Simulation summary

With rev-vdW-DF2, we obtain for Ba3ThSe7 (space group Imm2) a ΔEf of -1.70 eV atom⁻¹.
In experiments on Be3Al2Si6O18 (P6/mcc), the bulk modulus is 170 GPa (beryl, single crystal, isothermal, single-crystal XRD compression). With vdW-DF-cx, we obtain for beryl (Be3Al2Si6O18) a compression modulus of 173 GPa.
With HSE06, we obtain for Sb2O5 (antimony(V) oxide) (space group C2/c, #15) a theoretical minimum direct band gap of 2.47 eV.
Experimentally, Bi2S3 (Pnma) has a formation enthalpy of -143.1 kJ/mol, or -0.2966 eV/atom (298 K, tabulated standard enthalpy of formation). Calculations on stibnite-type bismuth(III) sulfide with LAK yield a ΔEf of -0.40 eV atom⁻¹.
With rev-vdW-DF2, we obtain for awaruite (FeNi3) a ΔEf of -0.09 eV atom⁻¹.
In the lab, LuNi2B2C (I4/mmm) shows a C33 of 306.8 GPa (77 K, ultrasonic phase method), a C44 of 59.7 GPa (77 K, ultrasonic phase method) and a C66 of 157.1 GPa (77 K, ultrasonic phase method). With vdW-DF3-opt2, we obtain for LuNi2B2C (space group I4/mmm) an elastic modulus C33 of 315 GPa, an elastic modulus C44 of 57.3 GPa and an elastic modulus C66 of 147 GPa.
Experiment gives BaNd2Ti3O10 (P21/m) a volume of 12.99 Å³/atom (diffraction). Calculations on BaNd2Ti3O10 (space group P21/m, #11) with r2SCAN (remark: it relaxed far from the starting structure) yield an atomic volume of 13.2 A^3/atom.
Experimentally, CuFe2S3 (Pnma) has a bulk modulus of 55.3 GPa (orthorhombic cubanite, single crystal, 300 K, single-crystal X-ray compression). Calculations on cubanite (CuFe2S3) with HSE06 yield a compression modulus of 64 GPa.